Calculated properties

- Hg3GeSeS4 [P1, No. 1]: DFT-HSE06 calculated smallest direct band-gap energy E_g,dir 1.75 eV
- NaBaP [P-62m]: DFT-HSE06 calculated smallest direct band-gap energy E_g,dir 1.55 eV, density 3.74 g/cm3, E_hull (compound itself excluded from the hull) -76 meV/atom
- InRb3O3 [P6_3/m, No. 176]: r²SCAN+rVV10 calculated smallest direct band-gap energy E_g,dir 2.01 eV
- Sb2S3 [P2_1/m, No. 11]: DFT-HSE06 calculated smallest direct band-gap energy E_g,dir 1.48 eV, calculated fundamental gap including spin–orbit effects 1.30 eV [experiment: Sb2S3 (Pnma): smallest direct gap = 1.72 eV (single crystal, direct, optical absorption); Sb2S3 (stibnite, Pnma): band gap = 1.72 eV]
- Ba2OF2 [P-3m1, No. 164]: DFT-HSE06 calculated smallest direct band-gap energy E_g,dir 5.11 eV
- Tl2PbSiTe4 [I-42m]: DFT-HSE06 calculated smallest direct band-gap energy E_g,dir 1.18 eV
- Hf3K4Se14 [C2/c, No. 15]: r²SCAN+rVV10 calculated smallest direct band-gap energy E_g,dir 1.93 eV [experiment: band gap = 2.02 eV (optical)]
- NaTiO5P [Cc, No. 9]: PBE0 calculated smallest direct band-gap energy E_g,dir 5.86 eV, density 3.32 g/cm3